Computed values

When rhodium(III) oxide (Rh$_2$O$_3$) (C2/m, #12) is calculated with r²SCAN, the formation energy is -0.74 eV per atom. As measured, Rh2O3 (phase not stated) has a formation enthalpy of -91.5 kcal/mol (298 K).
We ran r²SCAN on K2FeH6 (P-3m1) (no spin) and found that its formation energy is 0.08 eV per atom.
We ran GGA-PBE on Re$_3$S$_2$Br$_5$ (R3, #146) and found that its formation energy is -0.48 eV per atom.
When RbLa(O2)2 (I-42d) is calculated with HSE, the formation energy is -1.82 eV per atom.
We ran r²SCAN on Hf3Sn (Pm-3n) and found that its formation energy is -0.24 eV per atom.
We ran r2SCAN+U+rVV10 on Mn$_4$AsCl$_5$ (P$\bar{1}$, #2) and found that its formation energy is -1.21 eV per atom.
We ran r²SCAN on Au$_7$K$_2$Rb (Cmmm, #65) and found that its formation energy is -0.30 eV per atom.
When Zn$_2$CuMn (Fm$\bar{3}$m, #225) is calculated with r²SCAN, the formation energy is -0.09 eV per atom.
We ran r2SCAN+rVV10 on IrTeCl (Pmmn, #59) and found that its formation energy is -0.45 eV per atom.
We ran GGA-PBE on AgCs$_2$As (Cmcm, #63) and found that its formation energy is -0.37 eV per atom.
We ran r2SCAN+rVV10 on magnesium tetraboride (MgB$_4$) (Pnma, #62) and found that its formation energy is -0.17 eV per atom. Measurements on MgB4 (Pnma) find a formation enthalpy of -73.67 kJ/mol (calorimetry).
We ran r2SCAN+U on KCrO$_5$S (C2/c, #15) and found that its formation energy is -1.89 eV per atom.
When CdBi$_2$O$_2$Se$_2$ (P4$_2$/nmc, #137) is calculated with r2SCAN+rVV10, the formation energy is -0.99 eV per atom.
When La$_4$Si$_2$Bi (I$\bar{4}$2d, #122) is calculated with r²SCAN, the formation energy is -0.88 eV per atom.
We ran r2SCAN+rVV10 on BeHF (C2/m, #12) and found that its formation energy is -1.73 eV per atom.
When SnLaLi (P6$_3$/mmc, #194) is calculated with r²SCAN, the formation energy is -0.75 eV per atom.
We ran r²SCAN on potassium hexafluorotechnetate(IV) (K$_2$TcF$_6$) (P$\bar{3}$m1, #164) and found that its formation energy is -2.86 eV per atom.
We ran r2SCAN+rVV10 on PdCuTl$_2$Cl$_6$ (P2$_1$/m, #11) and found that its formation energy is -0.91 eV per atom.
When LiBe2(BO3)F2 (P21) is calculated with r²SCAN, the formation energy is -2.99 eV per atom.
We ran r2SCAN+U on FeCs$_3$O$_4$ (Pnma, #62) and found that its formation energy is -1.51 eV per atom.
We ran r2SCAN+rVV10 on PdICl (Pc, #7) and found that its formation energy is -0.46 eV per atom.
We ran r²SCAN on LiLa2RuO6 (R-3) and found that its formation energy is -2.70 eV per atom.
We ran r²SCAN on SnCuY$_2$Sb$_4$ (I$\bar{4}$2m, #121) and found that its formation energy is -0.46 eV per atom.
When GaIrRe$_2$ (P$\bar{3}$m1, #164) (spin polarization neglected) is calculated with r²SCAN, the formation energy is -0.07 eV per atom.